First-principles data

TiMn2 (space group P63/mmc)
functional: MACE-MPA-0 (machine-learned potential)
formation energy: -0.34 eV/atom
expt.: formation enthalpy = -87 kJ/mol (give or take 0.023, at 298 K, by drop calorimetry)

trigonal RuNi2Ge6 (space group P-3m1, #164)
functional: DFT (LDA)
formation energy: -0.13 eV/atom